First-principles data

Task: estimate the optB86b-vdW+U result for orthorhombic CuGeO3 (Pmma) (-0.5% biaxial strain in the (001) plane) (remark: not the ground state).
Answer: largest on-site spin moment 0.759 μB

Q: What does r2SCAN meta-GGA give for IrRuPt2O8 (Immm) (remark: doubtful: two programs disagree under PBEsol)?
A: The largest on-site spin moment is 0.986 μB.

Q: What does r2SCAN meta-GGA give for Ba2LaRuO6 (barium lanthanum ruthenium oxide) (P-1) ((100) in-plane biaxial strain of +1%) (remark: not the ground state)?
A: The largest on-site spin moment is 1.825 μB, the ΔE vs. the undeformed cell is 1.701 meV atom⁻¹ and the average in-plane normal stress (+ tensile, − compressive) is 1.740 GPa.
Experimentally, unstrained Ba2LaRuO6 (P-1) has an ordered moment of 1.96 μB (powder, for Ru, neutron diffraction).

Task: estimate the sX-LDA result for NiCdC2O6 (R-3) ((0001) in-plane biaxial strain of -1%).
Answer: largest on-site spin moment 1.834 μB

Task: estimate the ωB97X result for FeInB2O6 (R-3) (+2% [11-20] uniaxial strain) (remark: not the ground state).
Answer: largest on-site spin moment 4.295 μB

Q: What does DD-r²SCANH give for CaMnBr6 (calcium manganese bromide) (C2)?
A: The largest on-site spin moment is 3.626 μB.

Task: estimate the HISS result for Pr2Sn2O5S2 (I4/mmm) (on the lattice of Pr2Ti2O5S2).
Answer: largest on-site spin moment 1.922 μB

Task: estimate the HSE06 hybrid DFT result for CuNiO2 (copper nickel oxide) (C2/m) (remark: doubtful).
Answer: largest on-site spin moment 1.636 μB

Q: What does HSE06 hybrid DFT give for Gd3RbTl2S6 (gadolinium rubidium thallium sulfide) (C2/m)?
A: The largest on-site spin moment is 7.018 μB.

Q: What does TASK give for Mn2La2O3Te2 (Immm)?
A: The largest on-site spin moment is 4.480 μB.

Q: What does vdW-DF2 give for Cs2MoBr5 (cesium molybdenum bromide) (P4/mmm) (remark: not the ground state)?
A: The largest on-site spin moment is 2.455 μB.

Task: estimate the DFT-LDA result for nickel carbodiimide (R-3m) ((0001) in-plane biaxial strain of -1.5%).
Answer: largest on-site spin moment 1.087 μB

Q: What does WC give for VFeSb (vanadium iron antimonide) (P63/mmc) (-3% [1-100] uniaxial strain) (remark: doubtful)?
A: The largest on-site spin moment is 0.000 μB and the spin polarisation of the electronic states near the Fermi level is 9.95 %.

Q: What does TASK give for dysprosium vanadate (I41/amd)?
A: The largest on-site spin moment is 4.825 μB.
As measured, it has an ordered moment of 9 μB (for Dy, 1.85 K).

Task: estimate the HSE06 hybrid DFT result for Sr3Fe2O5 (strontium iron oxide) (Immm) (pressurized to 6 GPa).
Answer: largest on-site spin moment 3.533 μB
In the lab, Sr3Fe2O5 (Immm) at ambient pressure shows an ordered moment of 2.76 μB (for Fe, 1.4 K, neutron powder diffraction).

Task: estimate the r²SCAN+rVV10 result for Fe2LiIO6 (R3) (lattice fixed to that of LiNi2IO6).
Answer: largest on-site spin moment 3.853 μB

Q: What does WC give for Na2MoF5 (P4/mmm) (remark: not the ground state)?
A: The largest on-site spin moment is 1.889 μB.

Task: estimate the r2SCAN meta-GGA result for FrFeF6 (R-3m) (on the lattice of FrRuF6) (remark: doubtful: two programs disagree under PBEsol).
Answer: largest on-site spin moment 2.416 μB

Q: What does HSE06+D3(BJ) give for MgVI4 (magnesium vanadium iodide) (R-3m) (under uniaxial strain of +3.6% in the [11-20] direction, other dimensions fixed)?
A: The largest on-site spin moment is 2.828 μB, the ΔE vs. the undeformed cell is 7.114 meV atom⁻¹ and the uniaxial stress (tension positive) is 1.953 GPa.

Task: estimate the r²SCAN+D3(BJ) result for VRb2Cl3F (Immm) (+0.8% [001] uniaxial strain) (remark: not the ground state).
Answer: largest on-site spin moment 2.396 μB, ΔE vs. the undeformed cell 0.277 meV atom⁻¹ and uniaxial stress (tension positive) 0.443 GPa

Task: estimate the DFT-LDA result for Mg3Cu2ZnO6 (Pm) (remark: doubtful).
Answer: largest on-site spin moment 0.001 μB

Q: What does HSE12 give for WFeBa2O6 double perovskite (Fm-3m)?
A: The largest on-site spin moment is 3.987 μB.
When WFeBa2O6 (I4/m) is measured, the ordered moment is 3.49 μB (for Fe, 10 K, neutron powder diffraction).

Q: What does DFT-LDA give for RbCrS2 (rubidium chromium sulfide) (R3m)?
A: The largest on-site spin moment is 2.759 μB.

Q: What does HSE06 hybrid DFT give for Mg2MnI6 (magnesium manganese iodide) (C2/m)?
A: The largest on-site spin moment is 4.696 μB.